## Ni4B3 [Pnma], +0.8% biaxial strain in the (010) plane
PBEsol results
unit-cell edge length a: 11.90 Å
unit cell dimension b: 2.952 Å
c: 6.544 Å
mass density: 7.718 g cm⁻³
mean NN distance: 1.987 Å
smallest first-neighbour distance of boron: 1.779 Å
measured: Ni4B3 (Pnma): a = 11.954, b = 2.982, c = 6.568 Å (diffraction, on the paper's own axes); unstrained Ni4B3 (o-Ni4B3, orthorhombic, Pnma): density 7.55 g/cm³

## hexagonal CdSe
PBE results
lowest zone-center optical phonon frequency (negative if imaginary): 34.61 cm⁻¹

## cubic LaAlO3 [Pm-3m], +1.6% biaxial strain in the (001) plane
CHGNet 0.3.0 (machine-learned potential) results
remark: without LO-TO splitting
ω_max(Γ): 639 cm⁻¹

## Rh6AgNi [P-6m2]
vdW-DF-C09 results
density of electronic states g(E) within roughly 0.2 eV on either side of the Fermi level: 1.758 states/eV per atom
DOS spin polarization near EF: -21.04 %
highest spin magnetic moment among all atomic sites: 0.828 μB

## Ba3In2O6 [I4/mmm], -0.8% biaxial strain in the (100) plane
LDA results
hole effective mass mh* harmonically averaged over directions: 0.997 m₀

## YGaO3 [R-3c]
GW (G0W0@PBE) results
calculated energy band gap: 5.4 eV

## In2YAlN4 [Fmm2]
PET-OMat-S+D3(BJ) (machine-learned potential) results
volume per atom: 15 Å3/atom

## NbMoIr6 [P-6m2]
r2SCAN results
density of electronic states g(E) within roughly 0.2 eV on either side of the Fermi level: 0.458 states/eV per atom

## SnGe2SiO8 [Immm]
PBEsol results
volume per atom: 10 Å3/atom

## MgZnO2 [P3m1], +1.5% uniaxial strain along [0001], other dimensions held
PBEsol results
hole effective mass mh* harmonically averaged over directions: 0.985 m₀
strain energy per atom: 1.285 meV/atom
uniaxial normal stress (compression negative): 2.651 GPa

## Ge3Si [P-4m2], +1.5% shear strain between [100] and [001]
Tersoff (force field) results
lowest zone-center optical phonon frequency (negative if imaginary): 168.8 cm⁻¹

## Sb [P63/mmc]
PBEsol results
mass density: 7.723 g cm⁻³
mean NN distance: 3.267 Å
unit-cell edge length a: 3.403 Å
c: 5.221 Å
minimum distance from Sb to any other atom: 3.267 Å
measured: a = 3.33, c = 5.23 Å (diffraction); Sb (R-3m): density 6.6 g/cm³ (293 K)

## CuCo2O4 [Fd-3m]
LDA results
total magnetic moment per atom: 0.0 μB/atom

## quartz (SiO2) [P3_221]
GW (G0W0@PBE) results
calculated energy band gap: 8.9 eV
measured: band gap 9.0 eV (quartz, approximate)

## LiCd5O3F5 [R3m], +1% biaxial strain in the (0001) plane, other dimensions held
PBEsol results
strain energy per atom: 1.368 meV/atom
average in-plane stress (σxx + σyy)/2 (tensile > 0): 1.560 GPa

## MgY2NiCd [Cmmm], on the lattice of MgY2NiCu
LAK results
density of electronic states g(E) within roughly 0.2 eV on either side of the Fermi level: 0.843 states/eV per atom

## TaNbC2 [P-6]
PET-MAD-S 1.6 (machine-learned potential) results
G_VRH: 143.1 GPa
Hill Young's modulus EH: 363.7 GPa
C11: 419.6 GPa
C12: 203.0 GPa
C13: 131.8 GPa
C33: 615.5 GPa

## cubic PbTiO3 [Pm-3m]
PW91 results
remark: doubtful
conduction-band effective mass: 0.67 m₀

## Sn2PO4Cl [Ama2], +1.6% biaxial strain in the (001) plane, other dimensions held
PBEsol results
mean NN distance: 1.889 Å
smallest first-neighbour distance of oxygen: 1.539 Å
distance from O to its farthest first-shell neighbor: 1.570 Å

## Li3Cu [Pm-3m]
WC results
remark: without LO-TO splitting
ω_max(Γ): 457 cm⁻¹

## LiSbS2 [C2/c]
r2SCAN results
mass density: 3.777 g cm⁻³
unit-cell edge length a: 7.883 Å
unit cell dimension b: 7.905 Å
c: 6.701 Å
conventional unit-cell parameter β: 125.7 deg
minimum distance from Li to any other atom: 2.693 Å
measured: a = 8.021, b = 7.924, c = 6.699 Å (293 K, powder X-ray diffraction, on the paper's own axes)

## HfTi4N5 [I4/m], -3% biaxial strain in the (100) plane
rev-vdW-DF2 results
density of electronic states g(E) within roughly 0.2 eV on either side of the Fermi level: 0.422 states/eV per atom

## PtTe2, 2D form
HSEsol results
calculated direct band gap: 1.411 eV

## Ti2W3Cu [C2]
PBEsol results
volume per atom: 15 Å3/atom